First-principles data

[PBEsol] C₂GeSn (Cm): highest zone-center phonon frequency of the computed cell = 714.7 cm⁻¹, energy relative to the composition-weighted average of SnC and GeC in their P63mc forms = 28.67 meV atom⁻¹
[HSE06@PBE] zinc telluride (110) (F4̄3m), 19.3 Å film: ionization potential = 5.60 eV; vs lab value: ionisation energy = 5.76 eV ((110) face)
[MACE-MPA-0 (machine-learned potential)] K2Se (I4/mmm), Cl substituting for Se, under +1.5% of biaxial strain in the (001) plane, 1 in 8 (remark: doubtful): energy of substitution = -0.49 eV
[PBE+D3(BJ)] In2SeS (C2/m): mean atomic volume = 24.3 Å^3/atom
[HSEsol] Cd₅S₂Se₂Te (100) (I4̄m2), 8.6 Å film: computed direct band gap = 1.925 eV
[PBE] Ruddlesden–Popper O₇Sr₃Ti₂, point defect V_O⁰ (site 3 of 3), 24-atom cell, from the pure elements: energy of formation = 5.60 eV
[PET-MAD-S 1.6+D3(BJ) (machine-learned potential)] Sb₂Se₂Te (R3m): mean atomic volume = 28.9 Å^3/atom; vs lab value: volume = 28.79 Å³/atom (diffraction)
[AM05] Ga₄LiY (P6̄m2), point defect Hf_Y, 25% Hf (remark: doubtful): density of states N(E) averaged over approximately EF ± 0.4 eV = 0.225 states/eV per atom
[PBEsol] CdCrSTe (112̄0) (P3m1), 7.6 Å film: specific surface energy = 0.35 J/m^2
[r2SCAN] AlC₄SiTa₆ (P6̄m2): density of states N(E) averaged over approximately EF ± 0.4 eV = 0.311 states/eV per atom
[PBE+D3(BJ)] Al₂GaLi₃S₆ (C2): direction-averaged optical dielectric constant = 5.134
[PBEsol] Ge4S2SeTe (Pm), neutral Se vacancy, 32-atom cell, from the pure elements (remark: doubtful: it includes the strain energy of another functional's geometry): energy of formation = 2.20 eV